crystal  space group  case  theory  remark  result  lab value
CaY$_{2}$O$_{4}$  Fd$\bar{3}$m  -  HSE  -  shear modulus (Hill average) 51.68 GPa; Young's modulus (Hill average) 135.7 GPa; elastic constant C11 169.4 GPa; elastic constant C12 95.99 GPa; elastic constant C44 65.01 GPa; Poisson's ratio (Hill average) 0.312  -
SrVO$_{3}$(010)  P2$_{1}$/m  7.9 Å thick film  r²SCAN  -  ionization potential 3.36 eV  -
BeZnS$_{2}$(010)  Cm  9.0 Å thick film  HSE  -  calculated band gap 3.83 eV  -
rock-salt gallium monotelluride  Fm$\bar{3}$m  -  r²SCAN  -  volume 25.2 Å³/atom  GaTe (C2/m): volume = 29.94 Å³/atom (diffraction)
Mg2SbAs3  Cmc21  -  DFT-LDA  doubtful: it includes the strain energy of another functional's geometry  formation energy -0.19 eV/atom  -
Ti$_{5}$Al  Cmmm  -  GGA-PBEsol  -  density of states within about 0.4 eV of the Fermi level 1.259 states/eV per atom; shear modulus (Hill average) 49.99 GPa; Young's modulus (Hill average) 131.5 GPa; Poisson's ratio (Hill average) 0.315; longitudinal speed of sound in a polycrystal 6.408 km/s; transverse speed of sound in a polycrystal 3.329 km/s  -
Cs2RuCl2Br4  #139  neutral chlorine-on-bromine antisite, 36-atom cell  r²SCAN  -  net spin moment of the cell 8 μB; largest spin moment on one atom 1.482 μB  -
ZnSeF(100)  C2  10.2 Å thick film  HSE  -  calculated band gap 2.26 eV  -
MgCo4Ga3  R-3m  In substituting for Ga (8-fold site), 1 in 12  MS-B86bl  doubtful: it includes the strain energy of another functional's geometry  substitution energy 1.40 eV  -
GdCd$_{3}$(0001)  P6$_{3}$/mmc  7.4 Å thick film  GGA-PBEsol  -  surface energy 0.92 J/m2  -
Pd$_{8}$AuIn$_{2}$(001)  Immm  6.0 Å thick film  r²SCAN  -  surface energy 1.53 J/m2  -
SrFe$_{2}$OSe$_{2}$  Pmmn  -  B3LYP  not the ground state; doubtful: the k-mesh, or the interpolation on it, may be too coarse  calculated widest gap near the Fermi level 1.047 eV; calculated gap between filled and empty levels 1.047 eV  -